Simulation summary

When CaTiO3 (perovskite, 8 f.u. cell, 1 Na in place of Ca, 1 Nb in place of Ti) (one quasi-random cell, stress-free, space group P1, pseudocubic axes a ≤ b ≤ c) is calculated with DFT-PBEsol (remark: not checked against measurements), the a-axis lattice constant is 3.808 Å, the b-axis lattice constant is 3.814 Å, the unit-cell edge length c is 3.830 Å and the V_cell/Z is 55.63 Å^3.

When beryllium and tin co-doped GaN, hexagonal BN-like polymorph with planarity enforced, 8.33% and 8.33% of cation sites respectively (stress-free, one quasi-random Ga40Be4Sn4N48 cell) is calculated with DFT (r2SCAN) (remark: not checked against measurements), the a-axis lattice constant is 3.285 Å and the cell parameter c is 4.851 Å.

We ran r2SCAN+rVV10 on layered hexagonal (held flat) AlN with Mg on 8.33% of the cation sites and Si on 8.33% of the cation sites (clamped to the wurtzite phase's (0001) plane at -2% biaxial strain, one quasi-random Al40Mg4Si4N48 cell) (remark: not checked against measurements) and found that its a-axis lattice constant is 3.047 Å and its cell parameter c is 4.559 Å.

When CaTiO3 (perovskite, 8 f.u. cell, 6 Ba in place of Ca, 6 Zr in place of Ti) (one quasi-random cell, stress-free, space group P1, pseudocubic axes a ≤ b ≤ c) is calculated with DFT-PBEsol (remark: not checked against measurements), the a-axis lattice constant is 4.084 Å, the b-axis lattice constant is 4.096 Å, the unit-cell edge length c is 4.131 Å and the V_cell/Z is 69.10 Å^3.

We ran DFT (r2SCAN) on layered hexagonal (held flat) ZnO with La on 4.17% of the cation sites and compensating vacancies on 2.08% of the cation sites (stress-free, one quasi-random Zn45La2O48 cell) (remark: not checked against measurements) and found that its a-axis lattice constant is 3.441 Å and its cell parameter c is 4.505 Å.

When layered hexagonal (held flat) AlN with Mg on 8.33% of the cation sites and Zr on 8.33% of the cation sites (clamped to the wurtzite phase's (0001) plane at +1% biaxial strain, one quasi-random Al40Mg4Zr4N48 cell) is calculated with DFT-PBEsol (remark: not checked against measurements), the a-axis lattice constant is 3.214 Å and the cell parameter c is 4.428 Å.

We ran r2SCAN+rVV10 on polar orthorhombic (Pca21) ZrO2 with Al on 3.12% of the cation sites and Cl on 1.56% of the anion sites (stress-free, one quasi-random Zr31AlO63Cl cell) (remark: not checked against measurements) and found that its a-axis lattice constant is 5.295 Å, its b lattice parameter is 5.063 Å and its cell parameter c is 5.090 Å.

We ran DFT (LDA) on GaN in the NaCl (B1) structure containing 8.33% zinc and 8.33% germanium on the metal sites (stress-free, one quasi-random Ga40Zn4Ge4N48 cell) (remark: not checked against measurements) and found that its a-axis lattice constant is 4.187 Å.

When zinc blende ZnS with Cd on 41.7% of the cation sites (stress-free, one quasi-random Zn28Cd20S48 cell) is calculated with DFT (LDA) (remark: not checked against measurements), the a-axis lattice constant is 5.484 Å.

When cation-codoped polar orthorhombic Hf0.5Zr0.5O2 containing Al (12.5% of cation sites) and Mo (6.25% of cation sites) (stress-free, one quasi-random Hf13Zr13Al4Mo2O64 cell) is calculated with DFT-PBEsol (remark: not checked against measurements), the a-axis lattice constant is 5.261 Å, the b lattice parameter is 4.986 Å and the cell parameter c is 5.023 Å.

We ran DFT (r2SCAN) on AlN in the flat-layer P6_3/mmc-type hexagonal structure (planarity imposed), 33.3% of cation sites occupied by Y (clamped to the wurtzite phase's (0001) plane at +1% biaxial strain, one quasi-random Al32Y16N48 cell) (remark: not checked against measurements) and found that its a-axis lattice constant is 3.384 Å and its cell parameter c is 4.851 Å.

We ran r2SCAN+rVV10 on anatase TiO2 with 1 V for Ti and 1 N for O in 16 formula units (lowest arrangement found, stress-free, space group Pm, the ideal anatase cell's axes a ≤ b) (remark: not checked against measurements) and found that its a-axis lattice constant is 3.765 Å, its b-axis lattice constant is 3.797 Å, its unit-cell edge length c is 9.476 Å, its V_cell/Z is 33.87 Å^3 and its maximum deviation of the cell angles from 90° is 0.2 degrees.

As measured, ZrO2 (Pca21) has a = 5.26, b = 5.068, c = 5.077 Å (diffraction, on the paper's own axes). We ran DFT-PBEsol on zirconium oxide in Pca21, No. 29 (polar orthorhombic structure, axes b < c < a) and found that its cell parameter a is 5.258 Å, its b lattice parameter is 5.052 Å and its cell parameter along the c axis is 5.072 Å.

We ran DFT-PBEsol on calcium and germanium co-doped GaN, hexagonal BN-like polymorph with planarity enforced, 25% and 25% of cation sites respectively (stress-free, one quasi-random Ga24Ca12Ge12N48 cell) (remark: not checked against measurements) and found that its a-axis lattice constant is 3.498 Å and its cell parameter c is 4.634 Å.